First-principles data

AlGdO3 perovskite (Pnma, No. 62)
functional: GGA-PBE
lattice constant a: 5.373 Å
lattice constant b: 7.509 Å
lattice constant c: 5.281 Å
experiment: a = 5.305, b = 7.449, c = 5.254 Å (295 K, diffraction, on the paper's own axes)

yellow-phase PbCsI3
functional: GGA-PBEsol
lattice constant a: 10.406 Å
lattice constant b: 4.759 Å
lattice constant c: 17.668 Å
experiment: a = 8.864, b = 12.484, c = 8.578 Å (295 K, diffraction, on the paper's own axes)

2H-SnS2 (P-3m1)
functional: r2SCANh
lattice constant a: 3.667 Å
lattice constant c: 6.276 Å
experiment: a = 3.646, c = 5.893 Å (trigonal layered, single crystal, single-crystal XRD)

CdI2-type HfTe2
functional: vdW-DF3-opt2
lattice constant a: 3.922 Å
lattice constant c: 6.655 Å
experiment: a = 3.95, c = 6.66 Å (hexagonal)

rocksalt YbTe
functional: optB88-vdW
lattice constant a: 6.274 Å
experiment: a = 6.34 Å (NaCl type)

CoPS3 (C2/m, No. 12)
functional: GGA-PBEsol
lattice constant a: 5.749 Å
lattice constant b: 9.934 Å
lattice constant c: 6.404 Å
cell angle β: 107.13 degrees
experiment: a = 5.901 Å (on the paper's own axes)

monoclinic W2YbKO8
functional: LAK
lattice constant a: 10.724 Å
lattice constant b: 10.284 Å
lattice constant c: 7.598 Å
cell angle β: 131.11 degrees

CsCl-type RuSc
functional: r2SCAN+D3
lattice constant a: 3.175 Å
experiment: a = 3.203 Å (CsCl type)